First-principles data

* C10H5F5Fe (space group P21/m, No. 11), at 2 GPa: r2SCAN+rVV10 calculated band gap 3.11 eV
* AgSr2O2I (space group R-3m, No. 166): HSE06 (remark: doubtful: it includes the strain energy of another functional's geometry) formation energy -1.96 eV per atom
* InNaAsH (space group P63mc, No. 186): r2SCAN mean electron effective mass 0.10 electron masses
* CuCo5Pt2 (space group Cmmm, No. 65): LDA formation energy 0.01 eV per atom
* C5H5Cl3Hf (space group P21/m, No. 11), at 1.5 GPa: rVV10 mean electron effective mass 1.71 electron masses
* NbWIrCu (space group Pmm2): HSEsol calculated band gap 0.00 eV
* Ru5Ge (space group Cmmm): PET-OMat-S (machine-learned potential) bulk modulus 243 GPa
* Sn2MnSrO7 (space group Ama2, No. 40): PBE+U formation energy -2.10 eV per atom
* SrPbHf2O6 (space group Pmma), Pmma order with 67% unlike pairs: r2SCAN (remark: doubtful) onset of strong absorption (10 per μm) 4.487 eV
* Ni3CoZr2Ge3 (space group Amm2, No. 38), (001) in-plane biaxial strain of -1%: OFR2 density of states within about 0.2 eV of the Fermi level 0.633 states/eV per atom
* Na2K2PoTe (space group P4/nmm, No. 129): HSE06 calculated smallest direct gap 2.160 eV
* A15 PtMo3, (001) in-plane biaxial strain of +2%: HSE06 density of states within about 0.2 eV of the Fermi level 0.611 states/eV per atom
* WZr3 (space group Immm, No. 71): PBEsol calculated band gap 0.00 eV
* WSSe (space group P-6m2), +0.5% biaxial strain in the (0001) plane: GFN1-xTB (tight binding) (remark: doubtful: it relaxed to a cell whose proportions differ from the given one's by over 8%) calculated smallest direct gap 1.184 eV [measured: WSSe (alloy, P63/mmc): optical gap = 1.77 eV (1 layer, micro-photoluminescence peak)]
* MnAg3Se4 (space group I-42m), spins alternating (101) planes: PBEsol density 6.071 g/cm³, mean distance to the nearest neighbour 2.377 Å
* Ga3AlPSb3 (space group R3m), -0.5% biaxial strain in the (0001) plane: HSE06 calculated band gap 0.00 eV